- FePtNi6 (space group Pmm2, No. 25): EAM (force field) (remark: without LO-TO splitting) highest Γ-point phonon frequency 307 cm^-1
- beta-gallium monosulfide (space group P63/mmc, No. 194), (0001) plane strained biaxially by -2.25%: MACE-MPA-0+D3(BJ) (machine-learned potential) (remark: without LO-TO splitting) highest Γ-point phonon frequency 373 cm^-1; vs lab value: unstrained GaS (layered hexagonal, P63/mmc): highest zone-centre phonon = 359 cm⁻¹ (Raman spectroscopy)